First-principles data

* AlTiCN (space group #160): PET-MAD-S 1.6 (machine-learned potential) incompressibility 273 GPa
* Pb4SSeTe2 (space group #160), biaxial ε_∥ = +3%, (0001) plane: LDA unit-cell edge length a 4.483 Å, lattice parameter c 41.10 Å, density ρ 8.322 g/cm^3, mean nearest-neighbor separation 3.077 Å, shortest Se nearest-neighbour distance 3.051 Å, distance from selenium to the furthest atom in its first coordination sphere 3.069 Å
* lanthanum oxyiodide (LaOI) (space group #129): PBEsol (remark: without LO-TO splitting) highest optical phonon frequency at Γ 458 cm⁻¹
* ordered Si<sub>0.5</sub>Ge<sub>2.5</sub>N<sub>4</sub> (space group #6), +1.6% biaxial strain in the (001) plane: PBEsol average electron effective mass 0.28 m₀
* silicon ditelluride (SiTe<sub>2</sub>) (space group #122): HSE06@PBE calculated smallest valence-to-conduction band gap at the same k-point 1.894 eV
* MgLu<sub>2</sub>TiO<sub>6</sub> (space group #123): r2SCAN heat of formation -3.2 eV per atom
* Nb<sub>3</sub>Co<sub>3</sub>GeSi<sub>2</sub> (space group #174): PBEsol net magnetic moment μ 0.1 Bohr magnetons per atom
* yttrium niobate (YNbO<sub>4</sub>) (space group #65), at 5 GPa: PBEsol hole effective mass m<sub>h</sub>* harmonically averaged over directions 2.097 m₀
* C (space group Fd-3m): PBEsol polycrystalline shear modulus in the Voigt-Reuss-Hill approximation 528.6 GPa, VRH-averaged elastic modulus E 1139 GPa, C11 1069 GPa, C12 138.9 GPa, C44 575.8 GPa; vs measured: shear modulus 533 GPa (diamond, polycrystal, 298 K), Young's modulus 1141 GPa (diamond, natural diamond), C11 1076.4 GPa (cubic, 298 K), C12 125 GPa (cubic, single crystal), C44 576 GPa (cubic, single crystal)
* BST50 (BaSrTi<sub>2</sub>O<sub>6</sub>) (space group #225): PBEsol cell volume per atom 12 A^3/atom
* TiTaC<sub>2</sub> (space group #166), +2% uniaxial strain along [0001]: PBEsol DOS within ~0.2 eV of E<sub>F</sub> 0.302 states/eV per atom, avg. Fermi velocity v<sub>F</sub> 6.732 10⁵ m/s, E(ε) − E(0) 5.953 meV/atom, uniaxial stress (tension positive) 9.262 GPa
* La<sub>3</sub>NbO<sub>7</sub> (space group #63), +1.2% uniaxial strain along [100]: PBEsol (remark: doubtful) average electron effective mass 1.49 m₀
* Cr<sub>2</sub>In (space group #139), +1.8% shear strain between [100] and [001]: PBEsol DOS within ~0.2 eV of E<sub>F</sub> 0.908 states/eV per atom, avg. Fermi velocity v<sub>F</sub> 2.819 10⁵ m/s, E(ε) − E(0) 1.387 meV/atom, shearing stress 1.750 GPa
* ordered Ta<sub>0.25</sub>Nb<sub>0.75</sub>P (space group #1), C2 order: PET-OMAD-S+D3(BJ) (machine-learned potential) cell volume per atom 15 A^3/atom
* NiMn (space group #166): vdW-DF2 (remark: doubtful: it relaxed to a cell whose proportions differ from the given one's by over 8%) net magnetic moment μ 2.1 Bohr magnetons per atom
* TiV<sub>2</sub>WN<sub>4</sub> (space group #25), +1.6% biaxial strain in the (001) plane, other dimensions held: PBE mean nearest-neighbor separation 2.124 Å, shortest W nearest-neighbour distance 2.102 Å, distance from tungsten to the furthest atom in its first coordination sphere 2.145 Å
* wurtzite InP (space group P63mc): PBE incompressibility 60 GPa; vs measured: InP (F-43m): bulk modulus 71 GPa (from measured elastic constants)
* Bi<sub>5</sub>SbS<sub>9</sub>, sheet, +2% biaxial strain in its plane: PBEsol calculated E<sub>gap</sub> 0.6 eV
* ordered Mg<sub>0.375</sub>Zn<sub>0.625</sub>O (space group #156), P3m1 order with 25% unlike pairs: PBEsol unit-cell edge length a 3.257 Å, lattice parameter c 20.66 Å, density ρ 4.618 g/cm^3, mean nearest-neighbor separation 1.973 Å
* ordered GaSe<sub>0.5</sub>S<sub>0.5</sub> (space group #186), -1.5% biaxial strain in the (0001) plane: PET-MAD-S 1.6+D3(BJ) (machine-learned potential) cell volume per atom 22 A^3/atom
* BiInSeTe<sub>2</sub>, sheet: PBE mean nearest-neighbor separation 2.979 Å, separation of the outermost nuclei along the surface normal 6.954 Å, unit-cell edge length a 4.274 Å, mean distance between the indium site and the 6 closest atoms 2.961 Å
* Ba<sub>2</sub>Zr<sub>2</sub>N<sub>3</sub>F<sub>3</sub> (space group #99): PBE calculated E<sub>gap</sub> 0.0 eV
* MoFe<sub>2</sub>B<sub>4</sub> (space group #71), +2.25% biaxial strain in the (100) plane, other dimensions held: LDA DOS within ~0.2 eV of E<sub>F</sub> 0.569 states/eV per atom, spin polarization P close to the Fermi level -59.80 %, maximum site-projected spin moment 0.744 Bohr magnetons
* Ti2Te3S, sheet, +3% biaxial strain in its plane: PET-OMat-S (machine-learned potential) E(ε) − E(0) 14.80 meV/atom, avg. in-plane σ<sub>2D</sub> (tension > 0) 1.966 N/m
* VHfZrNbO8 (space group #82), at p = 3 GPa: HSEsol net magnetic moment μ 0.2 Bohr magnetons per atom
* MnVN2Br2 (space group P-6m2), -0.75% biaxial strain in the (0001) plane: LDA DOS within ~0.2 eV of E<sub>F</sub> 0.635 states/eV per atom, spin polarization P close to the Fermi level 30.87 %, maximum site-projected spin moment 4.068 Bohr magnetons
* In<sub>2</sub>HfWO<sub>7</sub> (space group #8): LAK (remark: doubtful: it includes the strain energy of another functional's geometry) heat of formation -2.4 eV per atom
* RuCoSi2 (space group P21): PBEsol net magnetic moment μ 0.2 Bohr magnetons per atom
* TiWN (space group #8): vdW-DF-C09 DOS within ~0.2 eV of E<sub>F</sub> 0.367 states/eV per atom
* CoPt<sub>3</sub>GeSi<sub>3</sub> (space group #6), +1.5% uniaxial strain along [100], other dimensions held: PBE DOS within ~0.2 eV of E<sub>F</sub> 0.308 states/eV per atom, E(ε) − E(0) 2.737 meV/atom, uniaxial stress (tension positive) 3.894 GPa
* AsP<sub>2</sub> (space group #205): PBE+D3(BJ) calculated E<sub>gap</sub> 0.0 eV
* PbSnSeTe (space group #123), -1.5% biaxial strain in the (001) plane: PBE unit-cell edge length a 4.415 Å, lattice parameter c 6.316 Å, density ρ 7.184 g/cm^3, mean nearest-neighbor separation 3.122 Å, shortest Te nearest-neighbour distance 3.122 Å, distance from tellurium to the furthest atom in its first coordination sphere 3.158 Å